With PET-MAD-S 1.6 (machine-learned potential), we obtain for Ir$_{3}$RuO$_{8}$ (#71) (uniaxial [100] strain of +2%) a cell volume per atom of 10.7 Å³ per atom.

With PET-OMAD-S+D3(BJ) (machine-learned potential), we obtain for AuTaBr6 (R-3) a cell volume per atom of 25.8 Å³ per atom.

With PBEsol, we obtain for lithium hexafluoroplumbate (#162) a cell volume per atom of 11.4 Å³ per atom.

With HSE06, we obtain for Ti$_{4}$O$_{5}$ (#87) (uniaxial [001] strain of +3%) a cell volume per atom of 10.1 Å³ per atom.

Calculations on CSe2 (P42/mnm) with PBEsol+D3 (remark: doubtful: it relaxed to a cell whose proportions differ from the given one's by over 8%) yield a cell volume per atom of 27.8 Å³ per atom.

With MACE-MPA-0+D3(BJ) (machine-learned potential), we obtain for In$_{2}$Al$_{4}$As$_{5}$Sb (#156) ((0001) plane strained biaxially by +1%) a cell volume per atom of 25.9 Å³ per atom.

With TM, we obtain for palladium disulfide (#58) ((100) plane strained biaxially by +3.6%) a cell volume per atom of 18.0 Å³ per atom. As measured, unstrained PdS2 (Pbca) has a volume of 18.99 Å³/atom (diffraction).

With MACE-MPA-0 (machine-learned potential), we obtain for WMn2B4 (Immm) (+1.5% biaxial strain in the (010) plane) a cell volume per atom of 8.5 Å³ per atom.

Calculations on titanium diselenide (#186) (under an applied pressure of 1 GPa) with rev-vdW-DF2 yield a cell volume per atom of 21.3 Å³ per atom. In experiments on TiSe2 (P-3m1) at ambient pressure, the volume is 21.80 Å³/atom (diffraction).

With PET-MAD-S 1.6 (machine-learned potential), we obtain for In5N4P (R3m) (+1% uniaxial strain along [11-20]) a cell volume per atom of 17.3 Å³ per atom.

With PBEsol, we obtain for RuCoSi (#129) ((001) plane strained biaxially by +1.5%) a cell volume per atom of 12.1 Å³ per atom.

Calculations on RuAgF$_{6}$ (#148) (uniaxial [0001] strain of +1.2%) with r2SCAN yield a cell volume per atom of 14.4 Å³ per atom.